Simulation summary

| formula | space group | system | theory | remark | result | experiment |
|---|---|---|---|---|---|---|
| Cu₂PbZrSe₄ (copper lead zirconium selenide) | Pm | - | PBEsol | - | enthalpy of formation -0.6 eV/atom | - |
| sodium chromium oxide | C2/m | - | r2SCANh | - | magnetization M 0.0 μ_B/atom | - |
| Co₄Ta₂O₉ (cobalt tantalum oxide) | P3̄c1 | - | PBE+U | - | magnetization M 0.8 μ_B/atom | - |
| La₂YAlO₆ (lanthanum yttrium aluminum oxide) | R3̄ | - | CHGNet 0.3.0 (machine-learned potential) | - | lowest q = 0 optical phonon frequency ν_opt (minus sign if imaginary) 68.32 cm-1 | - |
| Mg₄ZnCdO₆ (magnesium zinc cadmium oxide) | Pm | (001) biaxial strain, ε = -0.5% | r2SCAN | - | calculated smallest valence-to-conduction band gap at the same k-point 3.222 eV | - |
| Pd₅PtGeSi₂ | Amm2 | - | PBE | doubtful | unit cell dimension b 11.22 angstrom | - |
| MoSSe | P6₃mc | uniaxial strain ∥ [11̄00]: -0.8% | GFN1-xTB (tight binding) | doubtful: it relaxed to a cell whose proportions differ from the given one's by over 8%; without LO-TO splitting | highest phonon wavenumber at q = 0 (without LO–TO splitting) 366 cm-1 | MoSSe (P3m1): highest zone-centre phonon = 442 cm⁻¹ (film, 1 layer, 10 K, Raman) |
| WZ gallium(III) arsenide | - | - | MACE-MPA-0 (machine-learned potential) | - | elastic stiffness c44 25.80 GPa; ν_H 0.292; Vickers hardness (empirical model) 4.795 GPa; v_L (polycrystal) 4.621 km/s; transverse wave speed c_T in a polycrystalline solid 2.503 km/s; elastic-constant Debye temperature T_D 289.5 K | GaAs (F-43m): Poisson's ratio = 0.244 (isotropic average of measured elastic constants), Knoop hardness = 7.35 GPa (Knoop microindentation), longitudinal speed of sound = 5.2 km/s (293 K), transverse speed of sound = 3.35 km/s (300 K); GaAs (cubic, F-43m): Debye temperature = 344 K |
| ScCrB₄ (scandium chromium boride) | Pmmm | - | optB88-vdW | - | density of states within about 0.2 eV of the Fermi energy 0.230 states/eV per atom; spin polarization ratio near the Fermi energy 26.72 %; largest on-site spin moment 1.229 μB | - |
| vanadium(IV) oxide(B) | C2/m | uniaxial strain ∥ [100]: -2% | PBEsol | - | distance from oxygen to the furthest atom in its first coordination sphere 2.283 angstrom; mean transverse strain ε_trans 0.629 % | - |
| ordered ReS₀.₅Se₁.₅ | P3m1 | - | PBE | - | density of states within about 0.2 eV of the Fermi energy 0.697 states/eV per atom | - |
| Cd2MgS2Se | P3m1 | - | PBE | - | D_calc 4.125 g/cc; mean NN distance 2.557 angstrom; lattice parameter a 4.202 angstrom; cell parameter along the c axis 10.33 angstrom; mean Mg-site bond distance (CN = 4) 2.541 angstrom | - |